First-principles data

| Formula | Symmetry | Case | Method | Remark | Result | expt. |
|---|---|---|---|---|---|---|
| PbSrTiSnO$_6$ | P4/mmm | on the lattice of PbSrZrSnO6 | PBEsol | - | mean distance to the nearest neighbour 2.193 Å; mean distance from the Ti site to its 6 nearest neighbours 2.024 Å | - |
| hexagonal MoSi$_2$ | - | - | r2SCAN | without LO-TO splitting | top optical phonon 418 cm⁻¹ | MoSi2 (I4/mmm): highest zone-centre phonon = 440 cm⁻¹ (Raman scattering) |
| Mo2S3Se | P3m1 | -3% uniaxial strain along [1-100] | rev-vdW-DF2 | - | volume 18.3 Å³ per atom | - |
| Ta2NbMoCo8 | P3m1 | - | PET-OMat-S (machine-learned potential) | - | volume 12.5 Å³ per atom | - |
| ScLuIn$_2$O$_6$ | P$\bar{3}$m1 | - | AM05 | doubtful: it includes the strain energy of another functional's geometry | energy of formation -2.44 eV per atom | - |
| Cd$_2$ZnTe$_3$ | Imm2 | -0.75% uniaxial strain along [001] | r2SCAN | - | volume 32.8 Å³ per atom | - |
| C40 CrSi$_2$ | P6$_2$22 | - | PW91 | - | bulk modulus 195 GPa | bulk modulus = 172 GPa (single crystal) |
| zinc-blende AlN | - | - | PBEsol | - | lattice constant a 4.378 Å; density 3.245 g/cm³; mean distance to the nearest neighbour 1.896 Å; shortest distance from N to its first shell of neighbours 1.896 Å; longest distance from N to its first shell of neighbours 1.896 Å | a = 4.38 Å (zincblende, metastable polytype); AlN (wurtzite, P63mc): density = 3.25 g/cm³ (300 K) |
| cubic perovskite CaTiO$_3$ | - | - | PET-OMAD-S (machine-learned potential) | - | lowest optical phonon at the zone centre (negative if imaginary) -131.0 cm⁻¹ | - |
| PbCl2-type BaBr$_2$ | - | - | PET-OMAD-S (machine-learned potential) | - | volume 33.0 Å³ per atom | volume = 33.90 Å³/atom (diffraction) |
| AlBN$_2$ | P$\bar{6}$m2 | at 1 GPa | PBE+D3 | - | volume 12.0 Å³ per atom | - |
| ordered Hf$_{0.5}$Ti$_{0.5}$N | P$\bar{6}$m2 | on the lattice of HfZrN2 | PBE | - | mean distance to the nearest neighbour 2.276 Å; mean distance from the Ti site to its 6 nearest neighbours 2.268 Å | - |